Simulation summary

Li₂RhO₂F [P3̄m1] by r2SCAN+D3(BJ) => mean atomic volume 8.9 Å3/atom
SrCaIr₂Si₂ [P4mm] by rev-vdW-DF2 => mean atomic volume 21.0 Å3/atom
SnGeAs₂Se₂ [Pnna] by PET-OMat-S+D3(BJ) (machine-learned potential) => mean atomic volume 27.0 Å3/atom
Ir2SnGeTe8 [P-1] by DFT (r2SCAN) => mean atomic volume 27.6 Å3/atom
La₆AsP₂Sb₃ [C2/m] by HISS => mean atomic volume 31.5 Å3/atom
titanium orthosilicate (TiSiO₄) [P2/c] by DFT-PBEsol => mean atomic volume 8.9 Å3/atom
TiRu₅ [Cmmm] by r2SCAN+SOC => mean atomic volume 14.0 Å3/atom
SrMgZrPt₂ [I4̄m2] by MACE-MPA-0 (machine-learned potential) => mean atomic volume 23.5 Å3/atom
Zr₂TiNb₆ [Fmmm], at 3 GPa by r2SCAN+D3(BJ) => mean atomic volume 18.3 Å3/atom
Mn₃CoRu₅Bi₃ [Imm2] by DFT-PBEsol => mean atomic volume 15.3 Å3/atom
HfNb₄ [R3̄m] by HSE12 => mean atomic volume 18.7 Å3/atom
Rb2MgC2O6 [R-3m] by TPSS => mean atomic volume 13.8 Å3/atom
VReP2 [P-3m1] by r2SCAN+SOC => mean atomic volume 13.5 Å3/atom
SrMgGe [Pnma] by N12 => mean atomic volume 24.9 Å3/atom
La₃SeS₂ [P3̄m1] by optB88-vdW => mean atomic volume 26.4 Å3/atom
In₃PS₃ [Cm] by hybrid DFT (HSE06) => mean atomic volume 27.2 Å3/atom
BaMg₃La₂ [P4/mmm] by PET-OMat-S (machine-learned potential) => mean atomic volume 34.3 Å3/atom
Zn₄Se₃S [P4̄3m] by vdW-DF3-opt2 => mean atomic volume 22.0 Å3/atom
chalcopyrite silver indium sulfide [I4̄2d] by DFT (r2SCAN) => mean atomic volume 24.6 Å3/atom [measured: volume 24.16 Å³/atom (diffraction)]
Zr₆RhSn [Pm3̄] by DFT (r2SCAN) => mean atomic volume 21.1 Å3/atom
KGeSb [P3m1] by PET-MAD-S 1.6+D3(BJ) (machine-learned potential) => mean atomic volume 31.0 Å3/atom
TaNb₂Au₆ [R3̄m], at 6 GPa by DFT (r2SCAN) => mean atomic volume 16.7 Å3/atom
Nb₃CuN [Pm3̄m] by DFT (r2SCAN) => mean atomic volume 14.8 Å3/atom
YHfPtPd [F4̄3m] by optB86b-vdW => mean atomic volume 19.4 Å3/atom
PdAu [Pmma] by EAM (force field) => mean atomic volume 15.9 Å3/atom
10H-SiC [P3m1], -0.5% biaxial strain in the (10-10) plane by DFT-PBEsol => mean atomic volume 10.2 Å3/atom [measured: unstrained SiC (P3m1): volume 10.34 Å³/atom (diffraction)]
MoRu2Ni [P-6m2] by MS1 => mean atomic volume 13.3 Å3/atom
WMo₂Se₂Te₄ [P3m1], +2% biaxial strain in the (0001) plane by SCAN+rVV10 => mean atomic volume 25.1 Å3/atom
NaInH₄ [Cmcm] by GAM (remark: doubtful: it relaxed to a cell whose proportions differ from the given one's by over 8%) => mean atomic volume 17.4 Å3/atom
RuCo₃ [R3̄m] by SevenNet-l3i5 (machine-learned potential) => mean atomic volume 11.9 Å3/atom
Ba2Y2Li3Ag [I4mm] by hybrid DFT (HSE06) => mean atomic volume 31.7 Å3/atom
Zr₃Rh₂AuAl₃ [P6̄2m] by SCAN => mean atomic volume 17.4 Å3/atom